1. Ni3P (#82): DFT-r2SCAN ΔEf -0.4 eV atom⁻¹ [observed: formation enthalpy -50.2 kcal/mol (298 K)]
2. Cl2F3Rb3 (#123): DFT-r2SCAN ΔEf -2.2 eV atom⁻¹
3. Cd2K2PSn (#51): DFT-r2SCAN ΔEf -0.3 eV atom⁻¹
4. Li3NbO4 (#5): DFT-HSE06 ΔEf -2.5 eV atom⁻¹
5. ordered MgSe0.5S0.5 (#115): DFT-r2SCAN ΔEf -1.5 eV atom⁻¹
6. B4BeLiN5 (#57): r2SCAN+rVV10 ΔEf -1.3 eV atom⁻¹
7. AlAs2CaGa (#160): r2SCAN+rVV10 ΔEf -0.8 eV atom⁻¹
8. Ca2O6SnTi (#146): DFT-r2SCAN ΔEf -2.9 eV atom⁻¹
9. Ge2Mo3Ti3 (#155): r2SCAN+rVV10 ΔEf -0.4 eV atom⁻¹
10. Ti3FeBe3Si2 (P-62m), no spin: DFT-r2SCAN ΔEf -0.4 eV atom⁻¹
11. Au4Cu (#87): DFT-r2SCAN ΔEf 0.0 eV atom⁻¹
12. Li2MgGeS4 (Pmn21): DFT-r2SCAN ΔEf -1.2 eV atom⁻¹
13. Cd3Sr (#194): DFT-r2SCAN ΔEf -0.3 eV atom⁻¹
14. CrHf2MgN4 (#119): DFT-r2SCAN ΔEf -1.5 eV atom⁻¹
15. NaMo6S8 (P-1): DFT-r2SCAN ΔEf -0.8 eV atom⁻¹
16. Ca2RhSr (#62): DFT-r2SCAN ΔEf -0.2 eV atom⁻¹
17. LaLuPbS4 (#62): DFT-r2SCAN ΔEf -1.9 eV atom⁻¹
18. Mo2CuAl5 (P-4m2): DFT-r2SCAN ΔEf -0.4 eV atom⁻¹
19. 2H-MoTe2 (P63/mmc): vdW-DF-cx ΔEf -0.3 eV atom⁻¹ [observed: MoTe2 (P21/m): formation enthalpy -84 kJ/mol (powder, 298.15 K, quoted from O'Hare and Hope)]
20. BiPbPt2 (#187): DFT-r2SCAN ΔEf -0.3 eV atom⁻¹
21. In2PdY (#63): DFT-PBEsol ΔEf -0.7 eV atom⁻¹
22. LiNaTe (#216): r2SCAN+rVV10 ΔEf -1.1 eV atom⁻¹
23. CuPSSi (#31): DFT-r2SCAN ΔEf -0.4 eV atom⁻¹
24. RbCuTeO3 (P21/m): DFT-r2SCAN ΔEf -1.2 eV atom⁻¹